Calculations on TiHfNi (space group Fmmm) with HSE06 yield a calculated band gap of 0.00 eV.
With HSE06, we obtain for AlAs a calculated band gap of 2.12 eV. Experiment gives AlAs (F-43m) a band gap of 2.16 eV (298 K).
With r²SCAN, we obtain for CoAuBi3 (space group P21/m) a calculated band gap of 0.00 eV.
With HSE06, we obtain for Ge2ZrTiO8 (space group Imm2) (on the lattice of Hf2ZrTiO8) a calculated band gap of 2.74 eV.
Calculations on MgCdZnO3 (space group P-3m1) (-3% [0001] uniaxial strain, lateral dimensions fixed) with HSEsol yield a calculated band gap of 2.75 eV.
Calculations on HgBe3S2Se2 (space group Pmm2) (-1.6% (001) biaxial strain) with HSE06 yield a calculated band gap of 2.25 eV.
Calculations on Ta4Pd (space group I4/mmm) with r²SCAN yield a calculated band gap of 0.00 eV.
Calculations on V2MoN3 (space group R32) (with the lattice vectors of Ta2MoN3) with HSE06 yield a calculated band gap of 0.00 eV.
Calculations on CaSn2 (space group P-3m1) (+3% [11-20] uniaxial strain) with HISS yield a calculated band gap of 0.00 eV.
With TM, we obtain for MoPd4 (space group R-3m) a calculated band gap of 0.00 eV.
With AM05, we obtain for B20 PtAl (+1.2% [111] uniaxial strain) a calculated band gap of 0.00 eV. Measurements on unstrained PtAl (P213) find a band gap of 0 eV (a metal, no gap).
With optB88-vdW, we obtain for half-Heusler ScPtSb (space group F-43m) a calculated band gap of 0.67 eV.
Calculations on ZrHf2SSe5 (space group P3m1) (P = 1 GPa) with r2SCAN+rVV10 yield a calculated band gap of 0.64 eV.
With OFR2, we obtain for KInS (space group P21/m) (+1% (001) biaxial strain) a calculated band gap of 0.99 eV.
With HSE06, we obtain for HfZrInAl (space group P4mm) a calculated band gap of 0.00 eV.
Calculations on Rb4HCl2Br (space group P2/m) (-0.5% [100] uniaxial strain) with evGW@r2SCAN yield a calculated band gap of 6.98 eV.
Calculations on scheelite-type CaMoO4 with r2SCAN50 yield a calculated band gap of 8.16 eV. In experiments on CaMoO4 (I41/a), the band gap is 4.76 eV (single crystal, optical absorption edge).
With HSE12, we obtain for BeHg3S4 (space group P-43m) a calculated band gap of 1.70 eV.
Calculations on Y2AlInO6 (space group P21/c) with PBEsol yield a calculated band gap of 4.08 eV.
Calculations on Ga2Al2As3Sb (space group C2) (-3% biaxial strain in the (001) plane, other dimensions held) with mBEEF (remark: doubtful: the cell isn't fully relaxed) yield a calculated band gap of 1.40 eV.
With HSE06, we obtain for Pb4CdTe5 (space group I4/m) a calculated band gap of 0.46 eV.
With HSE06, we obtain for Sn3Si5GeC3 (space group Cm) a calculated band gap of 0.27 eV.
With PBEsol+D3(BJ), we obtain for Ga3Al3B2Sb8 (space group R3m) a calculated band gap of 0.00 eV.
With PBE0, we obtain for MgCuP (space group P63mc) a calculated band gap of 1.70 eV.